Calculated properties

- YNbO4 (yttrium orthoniobate) (P21), (100) surface plane, 15.3 Å film: HSE06+D3(BJ)-ATM calculated minimum direct band gap 4.083 eV [observed: YNbO4 (C2/c): optical gap 4.4 eV (at an unstated temperature, from Tauc plots of transmittance, on a single crystal)]
- In2NAs (11-20) surface (P3m1), 7.7 Å film: revPBE calculated minimum direct band gap 0.561 eV
- Ge2N2O (010) surface (Cmc21), 11.6 Å film: HSE06@PBE calculated minimum direct band gap 3.057 eV
- In2GaP2As (Imm2): PBE0@PBE calculated minimum direct band gap 1.804 eV
- La4N2Se3 (100) surface (Pnnm), 7.2 Å film: DFT (PBE) calculated minimum direct band gap 1.485 eV
- rhombohedral indium(II) selenide, isolated sheet, 1 layer: HSE06@PBE calculated minimum direct band gap 2.397 eV [observed: bulk InSe (rhombohedral, R3m): smallest direct gap 1.35 eV]
- BiSc2N3 (Immm): DFT (PBE) calculated minimum direct band gap 1.193 eV
- Ga3P2As (P3m1), (11-20) surface, 5.8 Å film: DFT (PBE) calculated minimum direct band gap 0.578 eV
- Ge4Si3C (11-20) surface (R3m), 7.5 Å film: r2SCAN meta-GGA (remark: doubtful: the gap is so narrow that the bands may be crossed or inverted) calculated minimum direct band gap 0.271 eV
- TiSnS4, (110) surface slab, about 8 Å thick (on the ordered crystal's own axes), with Te for the outermost S: DFT-LDA (remark: doubtful: the gap is so narrow that the bands may be crossed or inverted) calculated minimum direct band gap 0.066 eV
- CdGeBr6 (R3), isolated sheet, 1 layer: PBE+D3(BJ) calculated minimum direct band gap 1.497 eV
- PbSnS2 (R-3m): DFT (PBE) (remark: doubtful: the gap is so narrow that the bands may be crossed or inverted) calculated minimum direct band gap 0.095 eV